* Al1 Cu2 Ga1 O4 (No. 10), superlattice with 1/1 periodicity: M11 calculated band gap Eg 9.5 eV; vs experiment: CuAl0.5Ga0.5O2 (alloy, R-3m): band gap 2.84 eV (optical absorption)
* Hf1 Ir1 Ti1 (No. 74): DFT-r2SCAN atomic volume 17 Å^3/atom